CHGNet 0.3.0 (machine-learned potential) run on CdSe (space group Fm-3m), at 0.5 GPa finished: V/N = 24.1 Å³/atom [experimental value: CdSe (P63mc) at ambient pressure: volume 28.05 Å³/atom (diffraction)]
HSE12s run on YVO4 (space group P2/c) finished: computed electronic band gap = 4.10 eV [experimental value: YVO4 (I41/amd): band gap 3.8 eV]
GGA-PBEsol run on CN (space group Pnnm), -0.5% biaxial strain in the (010) plane finished: ΔE vs. the undeformed cell = 1.066 meV/atom, average in-plane normal stress (+ tensile, − compressive) = -5.187 GPa
SCAN+rVV10 run on Ba2AgAuO4 (space group C2/m) (remark: doubtful: it includes the strain energy of another functional's geometry) finished: heat of formation = -1.75 eV per atom
HSE run on PtTe5 (space group P2/m), +2.25% [010]/[100] shear strain finished: density of states within about 0.2 eV of the Fermi energy = 0.120 states/eV per atom, ΔE vs. the undeformed cell = 1.686 meV/atom, tangential stress = 0.832 GPa
AM05 run on RhNiCu2 (space group Pmm2) finished: net magnetization = 0.23 Bohr magnetons per atom
EAM (force field) run on Ti3Mo3PdAl (space group R3) finished: V/N = 17.0 Å³/atom
LDA run on CoNi5 (space group P4/mmm), +1.6% uniaxial deformation along [110] finished: density of states within about 0.2 eV of the Fermi energy = 1.445 states/eV per atom, spin polarisation of the electronic states near the Fermi level = -75.82 %, maximum site-projected spin moment = 1.680 μ_B
HSE run on Gd3CsNa2S6 (space group C2/m) finished: transverse wave speed c_T in a polycrystalline solid = 2.309 km s⁻¹, θ_D from elastic constants = 256.8 K
r²SCAN run on SrNi2Ge2 (space group I4/mmm) finished: phonon-limited basal-plane resistivity at room temperature = 42.84 μΩ·cm, c-axis electron-phonon resistivity at room temperature = 42.63 μΩ·cm, electron-phonon coupling parameter = 0.904, conduction-electron mean free path at room temperature = 3.144 nm
HSE run on HfTiN (space group P3m1) finished: V/N = 13.9 Å³/atom
GGA-PBEsol run on spinel CdIn2O4, +1% equibiaxial strain in (110) (remark: without LO-TO splitting) finished: highest Γ-point phonon frequency = 572 cm-1
HSE run on V3TaRu2 (space group P4/mmm) (remark: doubtful: it includes the strain energy of another functional's geometry) finished: heat of formation = -0.33 eV per atom
SevenNet-l3i5 (machine-learned potential) run on CoPtF6 (space group R-3), +1.6% biaxial (10-10) strain at constant perpendicular cell length finished: ΔE vs. the undeformed cell = 1.728 meV/atom, average in-plane normal stress (+ tensile, − compressive) = 1.230 GPa
r2SCAN+D3(BJ)-ATM run on Sr4AsBiO (space group I4mm) finished: V/N = 29.5 Å³/atom
MACE-MPA-0 (machine-learned potential) run on YCuGa2Al4 (space group P4/mmm) finished: bulk elastic modulus = 91 GPa